- Pd2S3Se (Cc): r²SCAN+rVV10 volume 21 Å³/atom
- Mg2N3V (Cmcm): r²SCAN volume 11 Å³/atom
- VNi3B5 (Cmcm): r²SCAN volume 8 Å³/atom
- O6Sb2W (P21/c): GGA-PBE volume 14 Å³/atom; vs experiment: O6Sb2W (P-1): volume 14.04 Å³/atom (295 K, diffraction)
- GaLaN2 (I-42d): r²SCANh volume 14 Å³/atom
- CaB2C6 (F222): r²SCAN volume 12 Å³/atom
- AsO6Rb2V (P-1): r²SCAN volume 20 Å³/atom
- Na6NbSe8Ta (F-43m): HSE volume 46 Å³/atom
- AlNaSi (P4/nmm): r²SCAN+rVV10 volume 20 Å³/atom; vs experiment: volume 21.03 Å³/atom (diffraction)
- F11Mn3Rb4 (Cmmm): r²SCAN+U volume 17 Å³/atom
- MgB2N2 (R-3m): HSE volume 7 Å³/atom
- raspite (lead tungstate) (P21/c): r²SCAN volume 15 Å³/atom; vs experiment: volume 14.89 Å³/atom (diffraction)
- Y2O2Se (yttrium oxyselenide) (I4/mmm): r²SCANh volume 18 Å³/atom
- B2O6TiTl2 (R-3), non-spin-polarized: r²SCAN+rVV10 volume 14 Å³/atom
- Ga2LuMn6Sn4 (P6/mmm): r²SCAN volume 18 Å³/atom
- KAl(SO4)2 (potassium aluminum sulfate) (P-3): r²SCAN+rVV10 volume 12 Å³/atom; vs experiment: KAl(SO4)2 (P321): volume 12.72 Å³/atom (diffraction)